compound  symmetry  case  method  remark  result  experiment
TiMoS3Te  P3m1  neutral V(S) (site 1 of 3), 24-atom cell  PBE+D3(BJ)  -  electronic density of states near the Fermi level (within about 0.4 eV) 0.311 states/eV per atom; largest on-site spin moment 0.000 Bohr magnetons  -
α-iron  -  (0 0 1) slab, 11.2 Å film  GGA-PBEsol  -  electronic density of states near the Fermi level (within about 0.2 eV) 1.287 states/eV per atom; spin polarisation in the vicinity of the Fermi level -8.41 %; largest on-site spin moment 2.879 Bohr magnetons  -
AgVOSe  Pmm2  -  r²SCAN  -  formation energy from the elements -1.00 eV/atom  -
V2Al5  P4/mbm  (100) surface, 13.4 Å film  GGA-PBEsol  -  electronic density of states near the Fermi level (within about 0.2 eV) 0.866 states/eV per atom  -
γ-Si3N4  Fd-3m  -  MS2  doubtful: it includes the strain energy of another functional's geometry  formation energy from the elements -0.96 eV/atom  formation enthalpy -776 kJ/mol (powder, oxide melt drop solution calorimetry)
beta-indium monoselenide  -  P(Se), 1 in 16  optB88-vdW  doubtful: the moment doesn't fit the electron count, so bands are partly filled on this k-mesh  net spin magnetic moment per cell 0.555 Bohr magnetons; largest on-site spin moment 0.119 Bohr magnetons  -
Ge3Sb2Se6  Cm  Si(Sb) (site 1 of 2), 1 in 6  r2SCAN+rVV10  -  electronic density of states near the Fermi level (within about 0.4 eV) 0.126 states/eV per atom  -
AgAl  R-3m  (11-20) surface, 7.3 Å film  PET-MAD-S 1.6 (machine-learned potential)  -  surface formation energy 1.06 J/m2  -
MoRu  P-6m2  (11-20) slab, 8.3 Å film  GGA-PBE  -  avg. NN distance r_NN 2.593 Å; geometric slab thickness excluding atomic radii 6.663 Å; smallest interatomic separation 2.552 Å  -
Bi2Sb4Se3Te6  C2/m  sheet, 1 layer  PBE+D3(BJ)  -  electron affinity 4.29 eV  -
LiGaSe2  I-42d  -  DFT-LDA  doubtful: it includes the strain energy of another functional's geometry  formation energy from the elements -0.89 eV/atom  -
Ag12Sn3Sb  Pmm2  neutral V(Sn) (site 1 of 3), 32-atom cell  r2SCAN+D3(BJ)  -  electronic density of states near the Fermi level (within about 0.4 eV) 0.274 states/eV per atom  -